Computed values

We ran r2SCAN meta-GGA on BiLuS3 (Pnma, no. 62) and found that its E_form is -1.29 eV/atom.
We ran HSE06+D3 on VSCl (Pmmn) and found that its theoretical smallest direct band-gap energy Eg,dir is 1.79 eV, its ρ is 3.34 g/cm^3 and its energy above the convex hull of competing phases is 57 meV/atom.
We ran r2SCAN meta-GGA on Sn2CaBa (Cmcm, no. 63) and found that its shear modulus is 23 GPa and its modulus of elasticity in tension is 57 GPa.
When InB3O6 (Ibam, no. 72) is calculated with HSE06 hybrid DFT, the theoretical smallest direct band-gap energy Eg,dir is 4.71 eV and the theoretical Eg (with SOC) is 4.28 eV.
When the NaBa7O16(001) surface (I4mm, no. 107) is calculated with DFT (PBEsol), the surface energy γ is 0.27 J m⁻².
When FeGe (C2/m) is calculated with r2SCAN meta-GGA, the atomic volume is 14.2 Å³/atom. Experiment gives FeGe (P213) a volume of 12.89 Å³/atom (diffraction).
When CuBiTe2 (Pnma, no. 62) is calculated with HSE06 hybrid DFT, the theoretical smallest direct band-gap energy Eg,dir is 1.09 eV.
We ran r2SCAN meta-GGA on the Ga2FeMn(112) surface (I4/mmm, no. 139) and found that its electron work function is 4.57 eV.
We ran r2SCAN meta-GGA on Al3GaEr2 (R-3m, no. 166) and found that its shear modulus is 69 GPa and its modulus of elasticity in tension is 164 GPa.
We ran r2SCAN+rVV10 on La2C3N6 (C2/m, no. 12) and found that its ρ is 4.06 g/cm^3, its energy above the convex hull of competing phases is -321 meV/atom and its crystal binding energy relative to isolated atoms is 6.44 eV/atom.
When Fe8Mn7La8Ca8SiO48 (P1, no. 1) is calculated with r2SCAN+U, the ρ is 5.65 g/cm^3 and the energy above the convex hull of competing phases is 14 meV/atom.
We ran the study of doping limits (r2SCAN, against HSE06's band edges) on Ga2GeS (I-42d, no. 122) and found that its n-type dopability limit below the conduction-band minimum (CBM) is 0.29 eV and its p-type dopability limit above the valence band edge is 0.21 eV.
We ran r2SCAN meta-GGA on NiMg3O4 (Pm-3m, no. 221) and found that its atomic volume is 9.2 Å³/atom.
When Ni2Mg5La (Immm, no. 71) is calculated with r2SCAN meta-GGA, the magnetization M is 0.00 μB per atom.
We ran the study of adsorption in HSE06+D4 (starting from r2SCAN+rVV10's structures) on the (11-1) facet of InNbO4 (indium niobate) (P2/c, no. 13) (slab: large) and found that its adsorption energy E_ads of CO calculated using HSE06 with the D4 dispersion correction is -0.61 eV.
When the Sr2BaBr6(10-11) surface (P-31m, no. 162) is calculated with r2SCAN+rVV10 (remark: about 0.6 eV more on a face of like energy), the semilocal EA is 2.30 eV and the ionisation potential from a semi-local functional is 7.38 eV.
We ran r2SCAN meta-GGA on ScPr2Si2 (P4/mbm, no. 127) and found that its ρ is 5.15 g/cm^3, its energy above the convex hull of competing phases is -4 meV/atom and its DOS(EF) is 0.61 per eV per atom.
We ran r2SCAN meta-GGA on the (100) surface of CoPd (P4/mmm) and found that its surface energy γ is 1.97 J m⁻².
We ran r2SCAN+rVV10 on MoTaSr2O6 (I4/m, no. 87) and found that its magnetization M is 0.00 μB per atom.
We ran r2SCAN meta-GGA on a dilute Al solute in A15 Mo3Si (Pm-3n) and found that its solution energy of Al on the Si site is -1.10 eV, its Si-site substitutional solution enthalpy of Al at solute saturation is -0.01 eV, its misfit volume of substitutional aluminum on the silicon sublattice is 2.2 Å^3 and its binding energy E_bind of the Al–vacancy pair (Al on the Si sublattice) is -0.07 eV.
We ran r2SCAN meta-GGA on SrMg2O3 (Immm) and found that its atomic volume is 12.2 Å³/atom.
We ran r2SCAN meta-GGA on Ni20La15P20O10F (I4, no. 79) (no spin) and found that its ρ is 6.29 g/cm^3, its crystal binding energy relative to isolated atoms is 5.50 eV/atom and its DOS(EF) is 0.407 per eV per atom.
We ran r2SCAN meta-GGA on Rb2IrF6 (P-3m1) and found that its ρ is 5.42 g/cm^3, its energy above the convex hull of competing phases is -96 meV/atom and its crystal binding energy relative to isolated atoms is 3.98 eV/atom.
When the GaHf4C2(0001) surface (R-3m, no. 166) is calculated with r2SCAN meta-GGA (remark: on (0001), next to Hf), the r2SCAN energy of H2O fragments coadsorbed on neighboring sites is -4.64 eV.
We ran r2SCAN meta-GGA on Sc2Zr3N4 (C2/m) and found that its shear modulus is 127 GPa and its modulus of elasticity in tension is 312 GPa.
We ran r2SCAN meta-GGA on Zn9Mg17CuO27 (Cm, no. 8) and found that its ρ is 4.87 g/cm^3, its energy above the convex hull of competing phases is 44 meV/atom and its crystal binding energy relative to isolated atoms is 4.68 eV/atom.
When O_i in Cu3Si (tricopper silicide) (P63/mmc, no. 194) is calculated with r2SCAN meta-GGA, the binding energy of an extra oxygen atom to the host lattice is 0.85 eV, the partial atomic volume of a single added O atom is 12.4 Å^3 and the Δμ_tot of the cell upon incorporation of a single O atom is 0.00 Bohr magnetons.
We ran r2SCAN+rVV10 on the (210) surface of LaSbO4 (P21/c) and found that its surface energy γ is 1.38 J m⁻².
We ran r2SCAN+rVV10 on the (10-12) surface of ZrS (P63/mmc) and found that its electron work function is 3.28 eV.
We ran DFT (PBEsol) on CdCu2GeTe4 (I-42m, no. 121) and found that its ρ is 6.11 g/cm^3, its energy above the convex hull of competing phases is 17 meV/atom and its DOS(EF) is 0.04 per eV per atom. As measured, CdCu2GeTe4 (I-42m) has a density of 6.05 g/cm³ (tetragonal).
We ran DFT (PBEsol) on Y3Al5O12 garnet and found that its ρ is 4.57 g/cm^3 and its energy above the convex hull of competing phases is -4 meV/atom. As measured, it has a density of 4.56 g/cm³ (garnet, 300 K).
When interstitial He in CsCl-type MgRh (Pm-3m) is calculated with r2SCAN meta-GGA, the Δμ_tot of the cell upon incorporation of a single He atom is 0.00 Bohr magnetons.